Simulation summary

Within hybrid DFT (HSE06), AgInSiSe4 [I-4] is found to have a calculated least direct gap of 2.47 eV and a calculated band gap with spin-orbit coupling of 2.35 eV.
C6H18Cl2O6P2Pd [Cc] was studied in hybrid DFT (HSE06), where its calculated least direct gap equals 4.57 eV and its calculated band gap with spin-orbit coupling equals 4.53 eV.
Cs2La2PaS6 [C2/m] was studied in hybrid DFT (HSE06), where its calculated least direct gap equals 1.99 eV.
Mg2ZnO3 [P-3m1] was studied in hybrid DFT (HSE06), where its calculated least direct gap equals 5.08 eV and its calculated band gap with spin-orbit coupling equals 4.96 eV.
Within hybrid DFT (HSE06), RbAgNpCl6 [P-31c] is found to have a calculated least direct gap of 2.87 eV.
Within hybrid DFT (HSE06), C11H11F3N2O3S [P-1] is found to have a calculated least direct gap of 4.80 eV and a calculated band gap with spin-orbit coupling of 4.78 eV.
Within hybrid DFT (HSE06), ordered Cs0.5K0.25Na0.25H [P2/m] is found to have a calculated least direct gap of 3.18 eV and a calculated band gap with spin-orbit coupling of 3.18 eV.
Within hybrid DFT (HSE06), double perovskite Bi2NiMnO6 [P21/c] is found to have a calculated least direct gap of 2.09 eV and a calculated band gap with spin-orbit coupling of 1.84 eV.
Within DFT (r2SCAN), K3IrO4 [I4/mmm] is found to have a calculated least direct gap of 0.35 eV.
Within DFT (r2SCAN), PbCuO2Cl [Cmcm] is found to have a calculated least direct gap of 0.86 eV and a calculated band gap with spin-orbit coupling of 0.74 eV.
Within hybrid DFT (HSE06), SrV2(P2O7)2 [P-1] is found to have a calculated least direct gap of 3.26 eV.
LiSrAlF6 [P21/c] was studied in DFT (r2SCAN), where its calculated least direct gap equals 8.36 eV. Experimentally, LiSrAlF6 (P-31c) has an optical gap of 10.4 eV (optical absorption edge).
Within hybrid DFT (HSE06), LaAgOSe [P4/nmm] is found to have a calculated least direct gap of 2.17 eV and a calculated band gap with spin-orbit coupling of 2.08 eV.
MnP4O12 [P21] was studied in hybrid DFT (HSE06), where its calculated least direct gap equals 2.69 eV.
AgNiInF6 [P-31c] was studied in hybrid DFT (HSE06), where its calculated least direct gap equals 3.75 eV.
Within hybrid DFT (HSE06), K2TiBr2Cl4 [I4/mmm] is found to have a calculated least direct gap of 2.97 eV, a calculated band gap with spin-orbit coupling of 2.84 eV and a calculated least direct gap with spin-orbit coupling of 2.84 eV.
Within DFT (r2SCAN), TlPO3 [P-421c] is found to have a calculated least direct gap of 3.93 eV and a calculated band gap with spin-orbit coupling of 3.62 eV.
Within hybrid DFT (HSE06), MnNp2Cl8 [C2/m] is found to have a calculated least direct gap of 3.36 eV.
Rb3Li2RhF9 [P-3m1] was studied in hybrid DFT (HSE06), where its calculated least direct gap equals 2.36 eV.
Within hybrid DFT (HSE06), C11H9ClN2O4 [P-1] is found to have a calculated least direct gap of 2.21 eV and a calculated band gap with spin-orbit coupling of 2.16 eV.
Within hybrid DFT (HSE06), KTlAg2I4 [I222] is found to have a calculated least direct gap of 3.34 eV, a calculated band gap with spin-orbit coupling of 2.64 eV and a calculated least direct gap with spin-orbit coupling of 2.65 eV.
CaZrO3 [Cmcm] was studied in hybrid DFT (HSE06), where its calculated least direct gap equals 4.74 eV and its calculated band gap with spin-orbit coupling equals 4.55 eV.
Within hybrid DFT (HSE06), C9H14N4O3 [Pc] is found to have a calculated least direct gap of 4.96 eV and a calculated band gap with spin-orbit coupling of 4.62 eV.
Within hybrid DFT (HSE06), C13H10ClNO [P-1] is found to have a calculated least direct gap of 4.06 eV and a calculated band gap with spin-orbit coupling of 4.02 eV.
Within DFT (r2SCAN), RbRhS2 [R-3m] is found to have a calculated least direct gap of 1.49 eV.
Within hybrid DFT (HSE06), PbCu2(SeO3)2Br2 [Cmcm] is found to have a calculated least direct gap of 2.97 eV and a calculated band gap with spin-orbit coupling of 2.71 eV.
Within r²SCAN+U, MgZn2Ti3O8 [C2/m] is found to have a calculated least direct gap of 0.95 eV.
Within hybrid DFT (HSE06), GaCl2F [Pnna] is found to have a calculated least direct gap of 5.39 eV and a calculated band gap with spin-orbit coupling of 5.37 eV.
Within hybrid DFT (HSE06), Tm2H2BrCl3 [P3m1] (remark: 4f levels left out) is found to have a calculated least direct gap of 5.19 eV.
SiP [R3m] was studied in r²SCAN+rVV10, where its calculated least direct gap equals 2.19 eV. As measured, SiP (Cmc21) has a band gap of 1.71 eV.
C4H8Cl4O2Te [Cmcm] was studied in r²SCAN+rVV10, where its calculated least direct gap equals 2.95 eV and its calculated band gap with spin-orbit coupling equals 2.72 eV.
CaTaSbO6 [P-31c] was studied in hybrid DFT (HSE06), where its calculated least direct gap equals 4.95 eV, its calculated band gap with spin-orbit coupling equals 4.88 eV and its calculated least direct gap with spin-orbit coupling equals 4.92 eV.